crystal  symmetry  case  experiment  theory  remark  result
cubic lithium zinc germanide (Li2ZnGe)  F-43m  -  -  vdW-DF-cx  -  ΔE_f -0.33 eV per atom
otavite (CdCO3)  R-3c  -  -  PBE0  -  shear modulus of a randomly oriented polycrystal 35.9 GPa; aggregate Young's modulus 96.4 GPa; isotropic transverse contraction ratio 0.341; C11 186 GPa; C12 94.1 GPa; C13 74.6 GPa
orthorhombic iron aluminum silicide (Fe3Al2Si4)  Cmcm  -  -  revPBE  -  spin magnetic moment μ_S on the iron atom 0.00 μB
monoclinic Eu2O6S  C2/c  -  volume 12.36 Å³/atom (diffraction)  DFT-PBE  -  V/N 12.9 Å³ per atom
monoclinic barium zinc vanadium oxide (Ba2ZnV2O8)  P21/c  -  -  optB86b-vdW  -  ΔE_f -2.77 eV per atom
AlMnCu2 Heusler alloy  Fm-3m  -  volume 13.17 Å³/atom (diffraction)  rev-vdW-DF2  -  V/N 12.8 Å³ per atom
monoclinic Pr2Te4O11  C2/c  -  -  HSEsol  -  cell parameter a 12.569 Å; b 5.231 Å; c 16.273 Å; beta 105.41 deg
monoclinic thallium copper niobium selenide (Tl3CuNb2Se12)  P21/c  -  -  BLYP  it relaxed far from the starting structure  calculated energy band gap 1.12 eV
Gd(NO3)(OH)2  P21  -  -  BEEF-vdW  in its own antiferromagnetic order  magnetization M 0.00 μB per atom
PbCrO4  P21/c  -  -  vdW-DF-cx  -  C33 76.7 GPa; C44 25.9 GPa; C66 17.5 GPa
MgS  F-43m  -  -  DFT-PBEsol  -  calculated E_g^dir 3.31 eV
monoclinic NaB3O5  P21/c  -  formation enthalpy -2.6476 eV/atom (monoclinic, 298 K)  BLYP  -  ΔE_f -2.51 eV per atom
orthorhombic cesium mercury tin sulfide (Cs2HgSn3S8)  P212121  -  a = 7.667, b = 12.341, c = 17.901 Å (293 K, diffraction, on the paper's own axes)  optB88-vdW  -  cell parameter a 7.720 Å; b 12.230 Å; c 18.148 Å
Fe2P-type Pd2Ge  -  -  a = 6.712, c = 3.408 Å (Fe2P type)  PBE+D3  -  cell parameter a 6.760 Å; c 3.367 Å
rutile ZnF2  -  lattice parameters and atomic positions from r2SCAN+rVV10  refractive index 1.497 (rutile, single crystal)  DFT-r2SCAN  of the electrons alone, at long wavelengths  index of refraction 1.56; birefringence 0.0317
cubic perovskite NiKF3  -  -  shear modulus 45.6 GPa (perovskite, 298 K, Hill average of measured single-crystal constants, ultrasonic pulse), Poisson's ratio 0.273 (cubic perovskite, 298 K, Hill average of measured single-crystal elastic constants, ultrasonic pulse)  rev-vdW-DF2  -  shear modulus of a randomly oriented polycrystal 42.4 GPa; aggregate Young's modulus 109 GPa; isotropic transverse contraction ratio 0.281; C11 157 GPa; C12 45.5 GPa; C13 45.5 GPa
perovskite ScNdO3  -  -  volume 12.91 Å³/atom (diffraction)  HSEsol  -  V/N 12.6 Å³ per atom
α-La  -  -  shear modulus 14.9 GPa (dhcp), Young's modulus 38.44 GPa (A3 (hexagonal)), Poisson's ratio 0.29 (polycrystal, 298 K)  r2SCANh  -  shear modulus of a randomly oriented polycrystal 12.3 GPa; aggregate Young's modulus 31.4 GPa; isotropic transverse contraction ratio 0.277; C11 42.5 GPa; C12 18.8 GPa; C13 11.4 GPa
orthorhombic TiBa2Ge2O8  Cmm2  -  -  RPBE  -  ε_inf 3.38
TbPO4  I41/amd  -  -  BLYP  -  bulk modulus B_0 127 GPa
monoclinic Ca4GdO10B3  Cm  -  -  HSEsol  -  calculated energy band gap 6.12 eV
rhombohedral SbI3  -  -  formation enthalpy -24 kcal/mol (298 K)  r2SCAN+rVV10  -  ΔE_f -0.37 eV per atom
D024 Ni3Ti  -  -  -  DFT-PBEsol  -  bulk modulus B_0 217 GPa
tetragonal MgF2  -  lattice parameters and atomic positions from r2SCAN+rVV10  electronic permittivity 1.9 (rutile)  DFT-r2SCAN  -  ε_inf 1.95